Simulation summary

With DFT-r2SCAN, we obtain for ordered Cd₀.₈₇₅Hg₀.₁₂₅Se (#156) a cell volume per atom of 29.0 Å^3/atom.
Calculations on a two-dimensional crystal of ordered MoSe₀.₅Te₁.₅ (-0.5% in-plane uniaxial strain perpendicular to the shortest lattice vector) with DFT-r2SCAN (remark: doubtful) yield an E_vac − E_CBM of 3.56 eV.
With DFT-r2SCAN, we obtain for AuTe₂I (#51) ((001) biaxial strain, ε∥ = +2.4%, ε⊥ = 0) an E_strained − E_unstrained of 9.436 meV atom⁻¹ and a ⟨σ∥⟩ (tension positive) of 1.853 GPa.
With r2SCAN+rVV10, we obtain for Pb₂Bi₂Te₅ (lead bismuth telluride) (#8) (remark: doubtful) a calculated band gap of 0.18 eV.
Calculations on ordered Si₀.₂₅Ge₀.₇₅O₂ (#5) with DFT (LDA) yield a calculated band gap of 3.66 eV.
With DFT (LDA), we obtain for MgSiO₃ (#60) (+1.2% biaxial strain parallel to (001)) (remark: doubtful) a directionally averaged hole effective mass (harmonic mean) of 2.485 m₀.
With DFT-PBE, we obtain for the K-Na-Sn compound KNaSn₇ (#156) (lattice parameters set to KNaPb₇ values) a N(E) within ~0.2 eV of EF of 0.559 states/eV per atom.
Calculations on the W-Mo compound WMo₂ (#164) with PET-MAD-S 1.6 (machine-learned potential) (remark: without LO-TO splitting) yield a highest phonon wavenumber at q = 0 (without LO–TO splitting) of 198 cm⁻¹.
Calculations on CdGeNBi (#156) with DFT-PBE yield a N(E) within ~0.2 eV of EF of 0.162 states/eV per atom and an average electron speed at the Fermi level of 3.420 10⁵ m/s.
With rev-vdW-DF2, we obtain for PbSnSSe (#6) a cell volume per atom of 27.0 Å^3/atom.
With EAM (force field), we obtain for Co11Pd3 (P3m1) (+1.2% biaxial strain in the (0001) plane) an E_strained − E_unstrained of 3.175 meV atom⁻¹ and a ⟨σ∥⟩ (tension positive) of 3.435 GPa.
Calculations on ZnCdSSe (#156) (-0.5% biaxial strain parallel to (0001)) with DFT (LDA) yield a calculated band gap of 1.10 eV. As measured, Cd0.5Zn0.5S0.5Se0.5 (wurtzite, P63mc) has a band gap of 2.45 eV (film, 300 K, optical transmission).
With PET-MAD-S 1.6 (machine-learned potential), we obtain for CoIr₂Si₆ (cobalt iridium silicide) (#164) (-2% axial strain in the [11̄00] direction) a cell volume per atom of 14.4 Å^3/atom.
Calculations on Sc5Al3N8 (Pm) (-1.6% biaxial strain in the (001) plane) with DFT-PBE yield an E_strained − E_unstrained of 9.018 meV atom⁻¹ and a ⟨σ∥⟩ (tension positive) of -8.686 GPa.
Calculations on Ni₃CoGe₂Si₂ (#6) with DFT-PBE yield an average distance from the Co site to its 6 nearest neighbors of 2.370 Å.
Calculations on HfGe4SiN8 (R3m) (+1.6% biaxial strain in the (10-10) plane) with DFT-r2SCAN yield a cell volume per atom of 10.5 Å^3/atom.